Computed values

Within hybrid DFT (HSE06), SiO2 in P1 (+1% uniaxial strain along [100]) is found to have a calculated minimum direct band gap of 7.555 eV, a total energy per atom referenced to zero strain of 0.528 meV atom⁻¹ and a σ_uniaxial (tensile > 0) of 1.184 GPa. As measured, unstrained SiO2 (P42/mnm) has an optical gap of 8.75 eV (single crystal, 290 K, optical absorption threshold).